WC gives gallium antimonide (+2.4% biaxial strain parallel to (111)) a computed band gap of 0.00 eV. In experiments on unstrained GaSb (sphalerite, F-43m), the band gap is 0.72 eV (at Γ).
BEEF-vdW predicts that WVNb [#164] (applied [0001]–[1-100] shear of +1.8%) has a DOS near EF (about ±0.2 eV) of 1.167 states/eV per atom, an elastic strain energy of 0.797 meV per atom and a σ_shear of 0.982 GPa.
PBEsol predicts that KHClI [#6] (under an applied pressure of 4 GPa) has a static εr of 9.2.
PBEsol gives Al4CaSrO8 [#216] a static εr of 10.4.
HSE06 predicts that AlAuFeTa [#216] (remark: not the ground state) has a ΔHf of -0.07 eV atom⁻¹.
SevenNet-l3i5 (machine-learned potential) gives PbZnAg2Te4 [#82] a lowest optical phonon frequency at Γ (imaginary shown as negative) of 19.74 cm⁻¹.
evGW@r²SCAN gives ZnCu2I4 [#121] (+1% strain applied along the [100] axis) a computed band gap of 3.48 eV. When ZnCu2I4 (I-42m) is measured, the band gap is 3.1 eV (film, optical absorption).
HISS predicts that Sr2Mg3O5 [Immm] has a lowest optical phonon frequency at Γ (imaginary shown as negative) of -92.06 cm⁻¹.
DD-r²SCANH gives Ba3BPO3 [#194] a computed minimum direct band gap of 3.200 eV.
r2SCAN gives PbCs2Cl2At2 [#139] an electron band mass of 0.34 m₀.
PET-OMAD-S (machine-learned potential) predicts that HgMgSe2 [#31] has a cell volume per atom of 27.4 Å3/atom.
HSE06 gives NiPdMg2 [#123] (remark: doubtful) a mean Fermi velocity ⟨vF⟩ of 7.438 10⁵ m/s.
vdW-DF2 predicts that OsSi4P4 [#1] has a ΔHf of -0.24 eV atom⁻¹.
r2SCAN predicts that Hg2SnRb2Te4 [#12] has a density of 6.027 g/cm^3, an average nearest-neighbour interatomic distance of 3.074 Å, a lattice parameter a of 17.25 Å, a b of 4.692 Å, a unit cell dimension c of 8.672 Å and a β (conventional cell) of 109.4 degrees.
HSE06 gives HfMnAu4 [P4/mmm] (at 8 GPa) (remark: without LO-TO splitting) a highest-frequency Γ mode without LO–TO splitting of 195 cm⁻¹.
r2SCAN predicts that Heusler Co2MnSi [#225] (+3% biaxial strain parallel to (110)) has a magnetic moment per atom of 1.25 μB per atom. In experiments on unstrained Co2MnSi (L2_1, Fm-3m), the saturation moment per atom is 1.2 μB.
PET-OMAD-S (machine-learned potential) gives Hg4Cd4S7Se [#156] a compression modulus of 58 GPa.
MACE-MPA-0 (machine-learned potential) predicts that YCoGa2 [Cmcm] has a ΔHf of -0.56 eV atom⁻¹.
SevenNet-0 (machine-learned potential) predicts that Ni2Pt7 [#162] has a cell volume per atom of 14.8 Å3/atom.
r2SCAN gives Zn4SnSe5 [#82] a cell volume per atom of 25.2 Å3/atom.
HISS predicts that Zn3VNb2Ti6 [#65] has a computed band gap of 0.00 eV.
LDA predicts that HgMg5S2Te4 [#156] has a computed band gap of 0.63 eV.
r2SCAN predicts that Pt2Mo-type VNi2 [Immm] (+1.6% biaxial strain in the (010) plane, other dimensions held) has a computed band gap of 0.00 eV.
G0W0+BSE gives CsCl2 [C2/m] (on the lattice of CsBr2) a binding energy Eb of the lowest-energy direct exciton of 3.092 eV and a lowest optically allowed excitonic transition energy of 3.901 eV.